First-principles data

crystal, space group, method, volume [Å³/atom], measured
NiIrPS3, No. 31, r2SCAN+rVV10, 16, -
DyAg2In, Fm-3m, DFT (r2SCAN), 21, volume = 20.62 Å³/atom (diffraction)
B3O4Cl, No. 4, r2SCAN+rVV10, 14, -
K2PdTeO5, Imma, DFT (r2SCAN), 14, -
BiTaO4, No. 88, hybrid DFT (HSE06), 13, BiTaO4 (Pnna): volume = 13.72 Å³/atom (diffraction)
AlPO4, Cmcm, r2SCAN0, 9, "AlPO4 (P3221): volume = 12.88 Å³/atom (298 K, diffraction)"
LiAlF4, Cmcm, DFT (r2SCAN), 11, -
Na2MgC4, No. 137, DFT (PBEsol), 17, -
Li3Ni2SbO6, No. 12, DFT (PBE), 10, "volume = 9.40 Å³/atom (298 K, diffraction)"
MgGaSbTe, No. 160, r2SCAN+rVV10, 28, -
CeIrAl4, Cmcm, DFT (r2SCAN), 19, -
Cu3MnFeS4, No. 121, DFT (r2SCAN), 17, -
Ac4Pd5Bi, Immm, DFT (r2SCAN), 27, -
GdLuN2, R-3m, DFT (PBE), 14, -
AgMnF4, No. 148, DFT (PBE), 15, -
Fe2W2O9, No. 87, DFT (PBE), 23, -
SrFe2Si2O8, No. 1, r2SCAN+U, 14, -
Cs3Bi2Mn2O9, No. 155, r2SCAN+U, 19, -
AuClF, No. 72, r2SCAN+rVV10, 20, -
YRuGa3, Pm-3m, DFT (r2SCAN), 17, -
rock-salt BeO, -, DFT (r2SCAN), 6, BeO (P63mc): volume = 6.90 Å³/atom (diffraction)
KAgBi, P-6m2, DFT (r2SCAN), 29, -
Cs2TlSrBr5, No. 6, DFT (r2SCAN), 44, -
ScOF, No. 59, rev-vdW-DF2, 12, ScOF (P21/c): volume = 11.46 Å³/atom (diffraction)